DFT results

orthorhombic Ce-Pd-Pt-Al compound Ce₂PdPt₅Al₄ (space group Cmmm), same cell size and shape as Ca₂PdPt₅Al₄ by HSEsol -> computed bandgap energy 0.00 eV
triclinic C₁₈H₄F₄N₄S₄ (space group P1̄) by r²SCAN+D4 -> computed bandgap energy 1.29 eV
cubic Pd-Al compound PdAl₂ (space group Fm3̄m), pressure: 4 GPa by HSE06 -> computed bandgap energy 0.00 eV
monoclinic SnIBr₂ (space group C2/m), under biaxial strain of -2% in the (001) plane by GW (G₀W₀@r²SCAN) -> computed bandgap energy 4.13 eV
rhombohedral Hf-Mn-Ga compound Hf₂Mn₃Ga (space group R3̄m), pressure: 5 GPa by TM -> computed bandgap energy 0.00 eV
monoclinic mercury zinc selenide HgZnSe₂ (space group Cm) by BEEF-vdW -> computed bandgap energy 0.00 eV
Ga3Al3As4Sb2 (space group P3m1) by SCAN+rVV10 (remark: doubtful: the gap is so narrow that the bands may be crossed or inverted) -> computed bandgap energy 0.02 eV
orthorhombic KCO₂H (space group Cmcm), under biaxial strain of -1% in the (100) plane by r²SCANh -> computed bandgap energy 5.82 eV
V2Mn3Al (space group Cmmm) by PBEsol (remark: doubtful) -> computed bandgap energy 0.00 eV
trigonal yttrium(III) selenide (space group P3̄m1), shear strain of +2.25% between the [11̄00] and [0001] directions by HSE06 -> computed bandgap energy 1.80 eV
Ni2MoTe6 (space group C2/m) by HSE06 (remark: not the ground state) -> computed bandgap energy 0.00 eV
chalcopyrite MgSiAs2 (space group I-42d) by HSE06 -> computed bandgap energy 1.85 eV [measured: band gap 1.83 eV]
Al5NPAs3 (space group R3m), at 1.5 GPa by HSE12s -> computed bandgap energy 0.61 eV
orthorhombic Mn-Fe-Pt-Co compound MnFe₅PtCo (space group Amm2), pressure: 2.5 GPa by PBEsol+DMFT -> computed bandgap energy 0.00 eV
MgCd5ZnTe7 (space group R3m), -2% uniaxial strain along [11-20] by r2SCAN -> computed bandgap energy 1.20 eV
orthorhombic HfSi₂O₆ (space group C222), pressure: 5 GPa by HSE06@PBE -> computed bandgap energy 6.79 eV
rhombohedral indium aluminum arsenide In₆AlAs₇ (space group R3m), same cell size and shape as In₆AlSb₇ by r2SCAN -> computed bandgap energy 0.00 eV
monoclinic niobium palladium sulfide Nb₂PdS₄ (space group C2/m) by optB86b-vdW -> computed bandgap energy 0.00 eV
W4Ru3Al (space group Pmmm) by r2SCAN -> computed bandgap energy 0.00 eV
trigonal magnesium cadmium zinc sulfide MgCd₂Zn₃S₆ (space group P3m1), +2% (112̄0) biaxial strain, out-of-plane dimension fixed by r2SCAN -> computed bandgap energy 1.80 eV
monoclinic C₅FeO₅ (space group C2/c), pressure: 2 GPa by HSE06+D3 -> computed bandgap energy 4.77 eV
rhombohedral cesium iron fluoride CsFeF₆ (space group R3̄) by HSE06 -> computed bandgap energy 3.58 eV
BaAgAl2 (space group R-3m), on the lattice of BaAgZn2 by r2SCAN -> computed bandgap energy 0.00 eV
RhCu4Al5 (space group C2/m), +4.5% biaxial strain in the (010) plane by HSE06 -> computed bandgap energy 0.00 eV
tetragonal gold indium sulfide AuInS₂ (space group P4₂/m), +1% (001) biaxial strain, out-of-plane dimension fixed by r²SCANh -> computed bandgap energy 3.68 eV
triclinic As₂SO₂ (space group P1) by HSE06+D3 -> computed bandgap energy 3.63 eV
monoclinic cobalt copper oxide CoCuO₃ (space group C2/m) by r2SCAN -> computed bandgap energy 0.00 eV
orthorhombic molybdenum chromium carbide MoCr₂C (space group Cmcm) by WC -> computed bandgap energy 0.00 eV
Ca2B2SiO7 (space group P-421m), +1% uniaxial strain along [100] by PBE0 -> computed bandgap energy 8.38 eV
monoclinic C₂₀H₁₈ (space group C2) by LDA -> computed bandgap energy 2.79 eV
rhombohedral C₆F₁₅P (space group R3̄), pressure: 4.5 GPa by MGGAC -> computed bandgap energy 5.53 eV
monoclinic Al-Cu compound AlCu₅ (space group P2/m), same cell size and shape as NiCu₅ by HSE12s -> computed bandgap energy 0.00 eV